Cu24Ti3IrMo4Se32 (space group Cm) was studied in r²SCAN, where its density equals 5.58 g/cm^3, its decomposition energy (negative if stable) equals 28 meV atom⁻¹, its cohesive energy E_c equals 3.87 eV/atom and its DOS at the Fermi level equals 0.21 per eV per atom.

Within r²SCAN, Mo₂Ho₂C₃ (space group C2/m, no. 12) is found to have a volume per atom of 14.6 Å³/atom. In experiments on it, the volume is 14.50 Å³/atom (diffraction).

Within r²SCAN, a CuNaSe₂(100) slab (space group Pnnm, no. 58) is found to have a surface energy γ of 0.31 J/m^2.

Within r²SCAN, ReCrSrO₆ (space group P312, no. 149) is found to have a bulk modulus K of 103 GPa.

The (100) surface of ZrNi4Sn (space group F-43m) was studied in RPBE, where its RPBE adsorption energy of O equals -0.59 eV, its DFT-RPBE CO adsorption energy equals -1.38 eV and its DFT-RPBE adsorption energy of atomic oxygen minus that of CO equals 0.79 eV.

HgNa₂SiTe₄ (space group I4̄2m, no. 121) was studied in r2SCAN+rVV10, where its formation energy from the elements equals -0.52 eV/atom.

Within r²SCAN, IrMgSr₃O₆ (space group R3̄c, no. 167) is found to have a bulk modulus K of 119 GPa.

Mn₂Ho₂O₇ pyrochlore was studied in r²SCAN (remark: 4f moments left out), where its maximum local magnetic moment equals 2.58 μ_B, its μ_0M_s equals 0.58 T and its energy change from FM to the most stable non-FM ordering equals 1 meV per magnetic atom. Experimentally, it has a saturation moment per atom of 1.218 μB (powder, 5 K, magnetization versus field).

Within r²SCAN, an IrMgGe(101) slab (space group Pnma, no. 62) is found to have an E_vac − E_F of 3.90 eV.

Zr₇BiSr₈O₂₄ (space group P1̄, no. 2) was studied in r2SCAN0, where its volume per atom equals 13.9 Å³/atom.

Within r2SCAN+rVV10, ZnTiN2 (space group Pna21) (temperature: 1000, phases: crystal) is found to have a mean atomic volume of the crystalline phase from first-principles MD at 1000 K of 12.11 Å³/atom.

AlGeO₃ (space group P3̄1m, no. 162) was studied in r2SCAN+rVV10, where its net magnetization equals 0.00 μ_B/atom.

Within HSE06, Ta₂CdBa₃O₉ (space group P3̄m1, no. 164) is found to have a calculated bandgap of 5.12 eV.

Ba3Sc2O6 (space group I4/mmm) (start: r²SCAN) was studied in GW (G0W0 from r2SCAN), where its calculated bandgap equals 3.80 eV.

Within r²SCAN, LaSb₃S₆ (space group P2₁/m, no. 11) is found to have a formation energy from the elements of -0.86 eV/atom.

Interstitial F in realgar (As4S4) (space group P21/c) was studied in the study of a defect (r2SCAN+rVV10, against HSE06's band edges), where its defect formation enthalpy at mid-gap E_F under the growth conditions most favourable to the defect equals 1.03 eV and its interstitial formation energy at mid-gap (elemental reference) equals -1.99 eV.

Within r2SCAN+rVV10, a neutral Ag vacancy (V_Ag) in Ag₃SmSe₃ (space group R3̄, no. 148) (silver chemical potential at its upper limit) is found to have an energy of formation of 0.70 eV.

Interstitial B in Ru2Ge3 (space group Pbcn) was studied in r²SCAN, where its lattice volume expansion due to a single boron interstitial equals 5.0 Å3 and its Δμ_tot of the cell upon incorporation of a single B atom equals 0.00 μ_B.

Y4SiS3 (space group I4/mmm) was studied in r2SCAN+rVV10 (remark: 94% if the elements aren't told apart), where its percentage of total facet area from the dominant form in the equilibrium morphology equals 64 %.

The (100) surface of rock-salt MgS (space group Fm-3m) (sites: 1) was studied in RPA, on RPBE's structures, where its CO adsorption energy (RPA) equals -0.26 eV.

a Ni₂YGe₂(103) slab (space group I4/mmm, no. 139) was studied in r²SCAN, where its H₂O adsorption energy (r2SCAN) equals -0.82 eV, its NH₃ adsorption energy (r2SCAN) equals -1.03 eV and its adsorption energy of H₂O relative to that of NH₃ at the r²SCAN level equals 0.203 eV.

Within r2SCAN+rVV10, ZnSnSb2 (space group I-42d) is found to have a calculated direct band gap of 0.25 eV. In experiments on it, the band gap is 0.4 eV (chalcopyrite).

a NbLiCs₂O₄(010) slab (space group Cmc2₁, no. 36) was studied in r²SCAN, where its surface energy γ equals 0.16 J/m^2.

Within r²SCAN, AlTi₂C MAX phase is found to have a crystal elongation from the Wulff construction of 1.09, a flatness of the equilibrium crystal shape of 1, a percentage of total facet area from the dominant form in the equilibrium morphology of 41.8 %, a weighted surface energy of the Wulff shape of 2.20 J/m^2, a formation energy of a 5 nm nanoparticle of -0.546 eV/atom and a Wadell sphericity of the Wulff polyhedron of 0.93.